Computed values

| crystal | symmetry | system | functional | volume [Å³ per atom] | experimental value |
|---|---|---|---|---|---|
| CuAl5 | C2/m | - | EAM (force field) | 16 | - |
| LaTi2In3 | P4/mmm | - | PBEsol | 22 | - |
| Li5CuO4 | C2/m | -1.5% biaxial strain parallel to (100) | PBEsol | 9 | - |
| Li2AgBiS4 | I-42m | - | MACE-MPA-0 (machine-learned potential) | 23 | - |
| Al4P2AsSb | P3m1 | - | r²SCAN | 23 | - |
| NiGe2 | Fm-3m | - | PBEsol | 15 | - |
| Ba2LaTaO6 | R-3 | -2% biaxial strain in the (0001) plane | PET-OMat-S (machine-learned potential) | 16 | - |
| MoN2 | P63/mmc | at p = 10 GPa | mBEEF | 9 | - |
| Y2VFeO2Se4 | C2/m | - | PBEsol | 16 | - |
| K2CsOBr | P4/mmm | - | r²SCAN | 32 | - |
| VSb2 | I4/mcm | - | LDA | 19 | volume 20.18 Å³/atom (293 K, diffraction) |
| MgSn2O3 | Pmm2 | - | r²SCAN | 19 | - |